DFT results

Calculations on the (010) surface plane of SnSi$_3$CGe$_3$ (space group Cm) (5.8 Å thin film) with DFT (PBEsol) yield a work function φ of 4.82 eV.
With DFT (PBE), we obtain for the (11-20) surface plane of InGaAsSb (space group R3m) (8.6 Å thin film) a conduction band minimum below the vacuum level of 3.75 eV.
Calculations on Li substituting for Cu in CuO (space group P42/mmc) (1 in 16) with MACE-MPA-0 (machine-learned potential) yield a ΔE$_{sub}$ of -2.08 eV.
Calculations on $\mathrm{v_{Ir}}^{0}$ in MgIrAl$_2$ (space group Fm-3m) (supercell size: 32 atoms) with r2SCAN+rVV10 (remark: doubtful) yield a DOS near E$_F$ (about ±0.4 eV) of 0.235 states/eV per atom.
With AM05, we obtain for a neutral Zr vacancy (site 1 of 2) in HfZr3O8 (space group P-42m) (24-atom cell, from the pure elements) (remark: doubtful: it includes the strain energy of another functional's geometry) a defect formation energy of 16.43 eV.
Calculations on MnB$_2$ (space group P6/mmm) with DFT (PBEsol) yield a DOS near E$_F$ (about ±0.4 eV) of 0.259 states/eV per atom and a maximum site-projected spin moment of 2.121 Bohr magnetons. In the lab, it shows an ordered moment of 2.6 μB (for Mn, by neutron diffraction).
Calculations on the (001) surface of rock-salt PbS (space group Fm-3m) (11.7 Å film) with DFT (PBE) yield a conduction band minimum below the vacuum level of 3.00 eV. As measured, PbS (Fm-3m) has an electron affinity of 4.6 eV (300 K).
With PBE0, we obtain for Hg$_3$Zn$_3$Te$_4$Se$_2$ (space group Cm) (remark: doubtful: it includes the strain energy of another functional's geometry) an E$_{mix}$ (ref. HgZnSe$_2$ and HgZnTe$_2$, both P3m1) of 6.728 meV per atom.
With DFT (PBEsol), we obtain for the (010) surface plane of ordered Hf$_{0.5}$Ti$_{0.5}$O$_2$ (space group Pc) (15.8 Å thin film) an ionisation energy of 7.94 eV.
Calculations on the (0001) surface plane of quartz (SiO$_2$) (space group P3$_1$21) (12.7 Å thin film) with HSE06 hybrid DFT yield a conduction band minimum below the vacuum level of 4.16 eV. When SiO2 (amorphous) is measured, the electron affinity is 0.9 eV (300 K, approximate).
Calculations on an isolated sheet of HgSiCSe (space group R3m) (2L) with PBE+D3(BJ) yield a DOS near E$_F$ (about ±0.2 eV) of 0.350 states/eV per atom.
With DFT-LDA, we obtain for the (010) surface plane of ordered In$_{0.5}$Ga$_{0.5}$N (space group Cm) (15.1 Å thin film) an ionisation energy of 5.88 eV.
Calculations on Sc$_2$AlN$_3$ (space group Cmcm) with PET-OMat-S (machine-learned potential) yield a ΔE$_f$ of -1.63 eV atom⁻¹.
With HSE06@PBE, we obtain for high-pressure rhombohedral KO$_3$Cl a calculated largest energy gap near the Fermi level of 6.666 eV and a calculated E$_{gap}$ (HOMO-LUMO) of 6.666 eV. Experimentally, KO3Cl (P21/m) has a band gap of 8.0 eV (reflection and photoemission yield spectra).
With SevenNet-0 (machine-learned potential), we obtain for $\mathrm{Ti_{Zr}}$ in Zr$_2$CN (space group R-3m) (substitution level 1/14) a ΔE$_{sub}$ of 0.32 eV.
With DFT-LDA, we obtain for Si$_6$CGe$_5$ (space group P3m1) a DOS near E$_F$ (about ±0.4 eV) of 0.080 states/eV per atom.